Calculated properties

NaGaO2 in Pna21 by r²SCAN => theoretical Eg 3.53 eV
Nb₂NiO₆ in P4₂/mnm by r²SCAN+U => atomic volume 11.3 Å^3/atom; vs expt.: Nb2NiO6 (Pbcn): volume = 11.16 Å³/atom (diffraction)
Sr₂K₅O₂ in P4/mmm by r²SCAN => ρ_calc 1.47 g/cm^3, energy above the lowest-energy combination of other phases 71 meV per atom, cohesive energy 2.75 eV atom⁻¹, electronic DOS g(EF) 0.43 per eV per atom
Sn₂₀Te₉S₃₀Cl₂₀ in P1 by r²SCAN+rVV10 => theoretical Eg 0.08 eV
RuFeSi₃ in P2₁/c by r²SCAN => shear modulus of elasticity 134 GPa, elastic modulus 331 GPa
Pd₃Hf₄Se in Im3̄m by PBEsol => magnetic moment 0.00 μB/atom
Zn₃Hg₃Se₂S₄ in P4̄m2 by r²SCAN => shear modulus of elasticity 21 GPa, elastic modulus 57 GPa
arsenopyrite-type IrN₂ by HSE06 => highest principal lattice thermal conductivity at 300 K from the Peierls–Boltzmann equation with the HSE06 hybrid functional 199.49 W/m·K
InKSiTe₄ in I222, temperature: 300 by r²SCAN => r2SCAN BTE lattice thermal conductivity along c at 300 K 1.67 W/m·K
TiZr₂HfO₈ in P1̄ by r²SCAN => atomic volume 10.7 Å^3/atom
Pd₃MgO₆ in Cmmm by HSE06 => theoretical Eg 1.34 eV
rocksalt NiO, start: r²SCAN by spin-polarised G₀W₀@r²SCAN (with r²SCAN+U's spin-orbit coupling added) => G0W0 quasiparticle band gap including spin-orbit coupling (r2SCAN starting point) 3.65 eV, CBM spin splitting (G0W0+SOC, r²SCAN starting point) 0.00 eV, E(lowest empty d) − E_CBM (G₀W₀/r²SCAN + SOC) 0.24 eV
(011) AlPtSc surface in Cmcm by r²SCAN+rVV10 => specific surface energy 1.79 J/m²
(111̄) Sr₂Ba₂AsPH₂ surface in P2₁ by r²SCAN+rVV10 => specific surface energy 0.59 J/m²
Cu₂Mn₃As₃ in I4/mmm by r²SCAN => bulk modulus 83 GPa
TaO₅As in Cmc2₁ by r²SCAN, of the electrons alone, at long wavelengths => birefringence 0.092, RI 1.876
(010) Li₅SbO₅ surface in C2/m by r²SCAN => specific surface energy 0.75 J/m²
CaLi₃SbO₅ in P1̄ by r²SCAN => atomic volume 10.6 Å^3/atom
Ca₃BaNa₃ in P6̄m2 by r²SCAN => ρ_calc 1.78 g/cm^3, energy above the lowest-energy combination of other phases 47 meV per atom, cohesive energy 1.61 eV atom⁻¹, electronic DOS g(EF) 0.78 per eV per atom
MgLi₂Ge₃ in Cmcm by r²SCAN+rVV10 => magnetic moment 0.00 μB/atom
SnGaIn₆O₁₂ in R3̄ by r²SCAN => shear modulus of elasticity 61 GPa, elastic modulus 162 GPa
Zn4Ge3Se10 in I-42d by HSE06, with r²SCAN's spin-orbit correction => theoretical energy gap of the photodiode's absorbing layer 2.03 eV
NiSiO4 in P-3m1 by r²SCAN+U => bulk modulus 62 GPa
Ba3Sr3Ag4Te14 in P63/m by r²SCAN+rVV10 => atomic volume 33.5 Å^3/atom
MgCa₂SiF₂ in P6₃/mmc by r²SCAN => ΔEf -2.17 eV atom⁻¹
(110) ZrMg₄N₄ surface in P1̄ by r²SCAN (remark: may be polar) => specific surface energy 1.50 J/m²
(101̄2) AlHg₂CsTe₄ surface in P3₁21 by r²SCAN => specific surface energy 0.20 J/m²
pyrite-type MgSe2 in Pa-3 by HSE06 => HSE06 maximum zone-center phonon frequency without the non-analytical term correction 285 1/cm, integrated molar absorption coefficient of the strongest IR line at the HSE06 level 392 km/mol per formula unit, volume-normalized sum of all IR mode intensities calculated with HSE06 12.16 km/mol per Å³, HSE06 IR intensity ratio I_max/ΣI 48 %
AlBr in Cmcm by r²SCAN+D4 => magnetic moment 0.00 μB/atom
Be₃SiAs₂Se₂ in Pmc2₁, bands: hse06, direction: fastest, kelvin: 300, field: 100, length: 50 by ensemble Monte Carlo (on r²SCAN's valleys corrected by HSE06) (remark: still rising where the simulation ends) => electron peak velocity v_peak 1.39 10⁷ cm/s
δ-TiN by LDA => spin-fluctuation repulsion μs 0.12
Sr₂BaGe₃O₉ in P1̄ by r²SCAN => bulk modulus 69 GPa